* IrMn (space group P4/mmm): DFT (LDA) net spin moment 0.0 μB/atom
* iron germanide (Fe3Ge) (space group Fm-3m, No. 225), (110)-plane biaxial strain: -1%: DFT (r2SCAN) net spin moment 1.6 μB/atom; vs lab value: unstrained Fe3Ge (Fm-3m): saturation moment per atom = 1.323 μB (saturation magnetisation)
* intermetallic Mn4CoPtNi4 (space group P4/m, No. 83): v2-sregTM (remark: not the ground state) net spin moment 1.7 μB/atom
* intermetallic RhCo6Pt (space group P-6m2, No. 187): DFT (PBEsol) net spin moment 1.4 μB/atom
* intermetallic Fe3CoPd2Ni6 (space group P4mm, No. 99), (110)-plane biaxial strain: +1.5%: HSEsol net spin moment 1.5 μB/atom
* intermetallic MnNi2 (space group Cm, No. 8): optPBE-vdW net spin moment 0.0 μB/atom
* intermetallic Co3Mo2Al (space group P4/mmm, No. 123), with the lattice vectors of Ti3Mo2Al: MGGAC net spin moment 1.0 μB/atom
* intermetallic W2Mo5Co (space group Pmmm, No. 47): DFT (r2SCAN) net spin moment 0.3 μB/atom
* yttrium nickel manganese germanide (Y2Ni3MnGe4) (space group P-4m2, No. 115), (001)-plane biaxial strain: -1.6%: DFT (r2SCAN) net spin moment 0.4 μB/atom
* intermetallic Pt5Ni3 (space group Cmmm, No. 65): DFT (PBEsol) net spin moment 0.4 μB/atom
* PSeU (space group P4/nmm, No. 129), +0.8% uniaxial deformation along [001]: DFT (r2SCAN) net spin moment 0.8 μB/atom; vs lab value: unstrained PSeU (I4/mmm): saturation moment per atom = 0.3433 μB (5 K, spontaneous moment from easy-axis magnetisation)
* intermetallic MnCo3 (space group P4/mmm, No. 123): DFT (r2SCAN) net spin moment 2.2 μB/atom; vs lab value: Co0.75Mn0.25 (alloy, Fm-3m): saturation moment per atom = 0.5 μB (magnetisation)
* C16H28CuN2O2 (space group C2/c, No. 15), (100)-plane biaxial strain: -1.5%: mBEEF net spin moment 0.0 μB/atom
* intermetallic W2Ru7Co (space group P3m1, No. 156), applied [1-100]–[0001] shear of +4.5%: DFT (r2SCAN) net spin moment 0.1 μB/atom
* CdCoO2 (space group P4/mmm): r2SCAN+SOC net spin moment 0.7 μB/atom
* MnFe3 (space group P4/mmm): DFT (r2SCAN) net spin moment 1.9 μB/atom
* HfZr3Co4Pt4In4 (space group P-43m): hybrid DFT (HSE06) net spin moment 0.5 μB/atom
* cesium manganese vanadium fluoride (CsMnVF6) (space group P312, No. 149): DFT (LDA) net spin moment 0.8 μB/atom
* intermetallic MoRh3Co2 (space group P-6m2, No. 187): DFT (LDA) net spin moment 0.7 μB/atom
* NiAg2Mn2O6 (space group R3), at 6 GPa: SCAN0 net spin moment 0.2 μB/atom
* strontium manganese arsenide (SrMnAs) (space group P4/nmm, No. 129), under an applied pressure of 4.5 GPa: PBEsol+SOC net spin moment 0.6 μB/atom
* PuSb (space group P4/mmm): PBEsol+SOC net spin moment 2.7 μB/atom; vs lab value: PuSb (Fm-3m): saturation moment per atom = 0.34 μB (single crystal, 5 K, SQUID magnetization)
* intermetallic Nb2Co4Pt3 (space group P-3m1, No. 164): hybrid DFT (HSE06) net spin moment 0.8 μB/atom
* HfPtVS6 (space group P312): v2-sregTM net spin moment 0.1 μB/atom
* aluminum vanadium niobium oxide (AlVNb2O8) (space group Cm, No. 8), antiferromagnetic order between adjacent (001) planes: DFT (r2SCAN) net spin moment 0.0 μB/atom
* sodium manganese tin sulfide (Na2MnSnS4) (space group I-4, No. 82), with the lattice vectors of Na2MnSnSe4: vdW-DF-cx net spin moment 0.0 μB/atom
* CCr4Ge2N (space group P-3m1, No. 164), antiferromagnetic order between adjacent (11-20) planes: DFT (PBEsol) net spin moment 0.0 μB/atom
* indium cobalt gallium fluoride (InCoGaF6) (space group C2, No. 5): hybrid DFT (HSE06) net spin moment 0.3 μB/atom
* intermetallic FePd2Ag (space group P4/mmm, No. 123): N12 net spin moment 0.8 μB/atom
* cubic quadruple perovskite LaMn7O12, under an applied pressure of 4 GPa: hybrid DFT (HSE06) net spin moment 1.4 μB/atom; vs lab value: LaMn7O12 (C2/m): net moment = 0.2 μB/atom (a remanent moment, at a low temperature, by magnetisation measurements, on a polycrystal)
* uranium palladium arsenide (UPdAs2) (space group P4/nmm, No. 129): LDA (VWN) net spin moment 0.0 μB/atom
* Co4Ni2Pd3 (space group Immm), on the lattice of Ir4Ni2Pd3: DFT (PBEsol) net spin moment 1.1 μB/atom